Computed values

1. TaAg<sub>3</sub>Se<sub>3</sub>S (R3m): r2SCAN+rVV10 volume 28.5 Å3/atom
2. AcIO<sub>4</sub> (P2<sub>1</sub>/c): DFT (r2SCAN) volume 15.6 Å3/atom
3. C<sub>5</sub>H<sub>6</sub>O<sub>4</sub> (P-1): r2SCAN+rVV10 volume 9.0 Å3/atom [expt.: volume 9.93 Å³/atom (295 K, diffraction)]
4. K3Tl3PbBr8 (R-3m): r2SCAN+rVV10 volume 37.6 Å3/atom
5. C<sub>6</sub>H<sub>22</sub>B<sub>10</sub>Ge<sub>2</sub> (P2/c): r2SCAN+rVV10 volume 9.0 Å3/atom [expt.: volume 9.99 Å³/atom (298 K, diffraction)]
6. Cs2KYBr6 (P21/c): r2SCAN+rVV10 volume 38.8 Å3/atom
7. PbBaCs<sub>2</sub>F<sub>6</sub> (Fm-3m): DFT (r2SCAN) volume 24.2 Å3/atom
8. C<sub>19</sub>H<sub>17</sub>BrO<sub>2</sub> (P2<sub>1</sub>): r2SCAN+rVV10 volume 9.8 Å3/atom
9. lanthanum tantalate (P2<sub>1</sub>/c): DFT (r2SCAN) volume 14.1 Å3/atom [expt.: LaTaO4 (Cmc21): volume 13.72 Å³/atom (diffraction)]
10. K7PaP4 (Pmn21): r2SCAN+rVV10 volume 31.6 Å3/atom
11. C<sub>20</sub>H<sub>20</sub>N<sub>2</sub>O<sub>6</sub> (P-1): r2SCAN+rVV10 volume 8.6 Å3/atom [expt.: volume 9.17 Å³/atom (150 K, diffraction)]
12. CeKTeBr<sub>2</sub> (Cmcm): r2SCAN+rVV10 volume 37.1 Å3/atom
13. VCe<sub>2</sub>K<sub>3</sub>S<sub>6</sub> (C2/m): r2SCAN+rVV10 volume 25.1 Å3/atom
14. Al<sub>5</sub>Ag<sub>3</sub> (Amm2): DFT (r2SCAN) volume 16.4 Å3/atom
15. Cu<sub>4</sub>Sr<sub>3</sub>Si<sub>2</sub> (C2/m): DFT (r2SCAN) volume 21.1 Å3/atom
16. Ca2Zn3Ge (Pmc21): DFT (r2SCAN) volume 20.4 Å3/atom
17. Ni<sub>2</sub>Co<sub>3</sub> (R-3m): DFT (r2SCAN) volume 10.7 Å3/atom
18. NpTlS<sub>2</sub>Cl (P2<sub>1</sub>/m): r2SCAN+rVV10 volume 28.9 Å3/atom
19. Pt<sub>2</sub>Pd<sub>2</sub>Nb (C2/m): DFT (r2SCAN) volume 15.4 Å3/atom
20. Cs2CaFeI6 (C2/m): r2SCAN+U+rVV10 volume 41.4 Å3/atom
21. Y8BiSb5 (I-4): r2SCAN+rVV10 volume 28.0 Å3/atom
22. AuCs<sub>5</sub>Br<sub>4</sub> (I4/mmm): r2SCAN+rVV10 volume 46.8 Å3/atom
23. Ta3Al (Pm-3n): DFT (r2SCAN) volume 17.4 Å3/atom
24. MnRhIr3 (Cm): DFT (r2SCAN) volume 13.9 Å3/atom